AlGaInBAs4 [I-4, tetragonal], constrained to the InGaAlBP4 lattice; SOGGA (remark: doubtful); mean electronic dielectric constant ε∞: 12.23; long-wavelength index of refraction (isotropic average): 3.497
Zn3Ba2Si [P-6m2, hexagonal]; hybrid DFT (HSE06); N(E) within ~0.2 eV of EF: 0.448 states/eV per atom
Mn2CoGa [F-43m], +3.6% biaxial strain in the (001) plane, other dimensions held; AM05; total magnetic moment per atom: 1.9 μ_B/atom; vs expt.: unstrained Mn2CoGa (F-43m): saturation moment per atom = 0.495 μB (polycrystal, 5 K, SQUID)
SiGe3C6 [Cm]; hybrid DFT (HSE06) (remark: doubtful: the cell and its end members may not have kept one structure); formation energy referenced to the C2/m phases of Si2C3 and Ge2C3: 2.666 meV/atom
Cu5Cr [Cmmm, orthorhombic]; DFT (PBEsol) (remark: not the ground state); total magnetic moment per atom: 0.6 μ_B/atom
GaSc3N4 [Pmmm, orthorhombic]; DFT (LDA); cell volume per atom: 10 A^3/atom
TlRuSr2O6 [Fm-3m, cubic]; PBEsol+DMFT (remark: not the ground state); largest long-lived d-shell local moment in the paramagnetic state: 2.405 μ_B; largest unscreened (instantaneous) d-shell local moment: 2.716 μ_B
SnPbZn2SeTe3 [Pm]; DFT (r2SCAN); directional harmonic mean hole mass ⟨1/mh*⟩⁻¹: 0.321 mₑ
AlIn3PSb3 [P3m1, trigonal]; DFT (PBEsol); Debye temperature from elastic wave velocities: 216.0 K
PtTe2 [P-3m1], +1% uniaxial strain along [11-20]; r²SCAN+SOC; N(E) within ~0.2 eV of EF: 0.392 states/eV per atom; mean carrier speed at the Fermi energy: 4.864 10⁵ m/s; ΔE vs. the undeformed cell: 0.888 meV/atom; uniaxial stress (+ tensile, − compressive): 1.052 GPa
SnMoSSe3 [P3m1, trigonal]; r²SCAN+rVV10 (remark: without LO-TO splitting); top zone-centre optical mode: 393 cm-1
Ba2HfPdO6 [Fm-3m]; DFT (r2SCAN) (remark: doubtful); effective mass of electrons: 0.43 mₑ
In2TeS4 [C2/m]; DFT (LDA); E_form: -0.4 eV atom⁻¹
Al3GaInN5 [R3m, rhombohedral], biaxially strained by +3% in the (0001) plane; DFT (PBEsol) (remark: without LO-TO splitting); top zone-centre optical mode: 804 cm-1
Ba2H2AtCl [P4mm, tetragonal]; WC (remark: doubtful: it includes the strain energy of another functional's geometry); formation energy referenced to the P4/nmm phases of BaHAt and BaHCl: 29.41 meV/atom
AuSi [Immm, orthorhombic]; MS-PBEl; cell volume per atom: 18 A^3/atom
PdPt [P-6m2, hexagonal]; EAM (force field); cell volume per atom: 15 A^3/atom
Hf2Zr2S3Se5 [P3m1], +3% biaxial strain in the (0001) plane, other dimensions held; rVV10; calculated E_gap: 0.6 eV
Ge7Si3 [R3m]; DFT (PBEsol); directional harmonic mean hole mass ⟨1/mh*⟩⁻¹: 0.092 mₑ; Hill-averaged shear modulus GH: 53.90 GPa; E_Hill: 130.7 GPa; second-order elastic constant C11: 155.6 GPa; second-order elastic constant C12: 40.79 GPa
NiCu2Ir2 [C2/m, monoclinic]; PBEsol+DMFT; largest long-lived d-shell local moment in the paramagnetic state: 0.272 μ_B; largest unscreened (instantaneous) d-shell local moment: 1.016 μ_B; mass enhancement m*/m: 1.438
SnBrI3 [P21, monoclinic]; PET-OMAD-S+D3(BJ) (machine-learned potential); cell volume per atom: 38 A^3/atom
HfMoSn2S8 [C2/m]; hybrid DFT (HSE06); cell volume per atom: 23 A^3/atom
Nb2Pt [I4/mcm]; DFT (PBEsol); lowest zone-centre optic mode frequency (negative when imaginary): 89.87 cm-1
Sc2ZnO [R3m, rhombohedral]; DFT (r2SCAN); N(E) within ~0.2 eV of EF: 0.736 states/eV per atom; mean carrier speed at the Fermi energy: 2.548 10⁵ m/s; ħω_p (directional average): 3.355 eV; in-plane Drude plasma frequency: 3.813 eV; unscreened plasma frequency along c: 2.166 eV; product of resistivity and electron mean free path, averaged over directions: 14.56 10⁻¹⁶ Ω m²